chalcopyrite CuGaSe₂, under 1 GPa pressure / DFT-r2SCAN (remark: without LO-TO splitting) / highest-frequency Γ mode without LO–TO splitting: 250 cm^-1; vs experiment: CuGaSe2 (I-42d) at ambient pressure: highest zone-centre phonon = 257 cm⁻¹ (polarised infrared reflectivity)
Ta₂WSiC₄ [P3m1, no. 156], biaxial ε∥ = -1.6%, (0001) plane / OFR2 / average volume per atom: 12.6 Å3/atom
Sn₃STe₂ [C2/m, no. 12], in the unit cell of Ge₃STe₂ / DFT-HSE06 / theoretical band-gap energy: 0.00 eV
NaBa₂AgBr₆ [R3, no. 146], under 2 GPa pressure / r²SCAN+D3(BJ)-ATM (remark: doubtful) / average high-frequency dielectric constant: 3.582 / directionally averaged long-wavelength refractive index: 1.893 / birefringence Δn (ne − no): -0.049
Na₂InLaIBr₅ [P1, no. 1] / DFT-PBEsol / elastic Debye temperature θD: 108.3 K
ZnLa2N2 [I4/mmm] / DFT-r2SCAN / average volume per atom: 18.1 Å3/atom
InAl₅As₃Sb₃ [P3m1, no. 156], biaxial ε∥ = -1.5%, (11-20) plane / DFT-HSE06 (remark: without LO-TO splitting) / highest-frequency Γ mode without LO–TO splitting: 385 cm^-1
Bi₄Te₃O₄ [Amm2, no. 38] / DFT-HSE06 / formation energy per atom: -0.63 eV per atom
ScNi₂P₂ [I4/mmm, no. 139] / DFT-r2SCAN / formation energy per atom: -1.02 eV per atom
Sn₄Cd₂SeTe₅ [P3m1, no. 156], in the unit cell of Sn₄Ge₂SeTe₅ / DFT (LDA) / DOS within ~0.4 eV of EF: 0.226 states/eV per atom
Ba₂SrRuO₆ [R-3, no. 148] / DFT-PBEsol (remark: not the ground state) / average volume per atom: 15.2 Å3/atom
In₂SnS [I-42d, no. 122] / DFT-r2SCAN / frequency of the lowest Γ-point optical mode (negative values denote imaginary frequencies): 42.48 cm^-1
LiZrRhSn [F-43m, no. 216] / SevenNet-l3i5 (machine-learned potential) / frequency of the lowest Γ-point optical mode (negative values denote imaginary frequencies): 136.1 cm^-1
Ca₃MgCu₂ [P4/mmm, no. 123], biaxial ε∥ = -1%, (100) plane / LDA (VWN) / DOS within ~0.2 eV of EF: 0.838 states/eV per atom
ScGeSbSe₄ [R3m, no. 160] / r²SCAN+rVV10 / frequency of the lowest Γ-point optical mode (negative values denote imaginary frequencies): 35.70 cm^-1
KAsTe2 [R3m] / DFT-PBEsol / bulk elastic modulus: 32 GPa
EuNi₃ [R-3m, no. 166] / DFT-r2SCAN / DOS within ~0.2 eV of EF: 2.210 states/eV per atom / mean carrier speed at the Fermi energy: 1.234 10⁵ m/s / spin polarization P close to the Fermi level: 79.90 % / G_VRH: 37.32 GPa / isotropic Young's modulus in the Voigt–Reuss–Hill (VRH) scheme: 97.19 GPa / elastic tensor component C11: 199.4 GPa
GaNbO₄ [C2/m, no. 12], biaxial ε∥ = +0.75%, (001) plane / DFT-HSE06 / theoretical lowest direct bandgap: 5.359 eV
Cu2La2Sb2N [I4/mmm] / DFT (LDA) / average volume per atom: 21.3 Å3/atom
LaMoN₂ [P4/mmm, no. 123] / DFT-PBEsol / average volume per atom: 13.9 Å3/atom
NaMoTl₂F₆ [Fm-3m, no. 225] / LDA (VWN) / largest on-site spin moment: 1.937 Bohr magnetons
NbV₂C [Cmcm, no. 63] / HSE12s / average volume per atom: 11.6 Å3/atom
Cd2SeTe [I-42d], at 0.5 GPa / bond-order (force field) / frequency of the lowest Γ-point optical mode (negative values denote imaginary frequencies): 71.88 cm^-1
NbTi₃CN₃ [P3m1, no. 156] / DFT-PBEsol / spin polarization P close to the Fermi level: 16.68 % / G_VRH: 140.7 GPa / isotropic Young's modulus in the Voigt–Reuss–Hill (VRH) scheme: 360.3 GPa / elastic tensor component C11: 508.0 GPa / elastic tensor component C12: 169.4 GPa / elastic tensor component C13: 97.62 GPa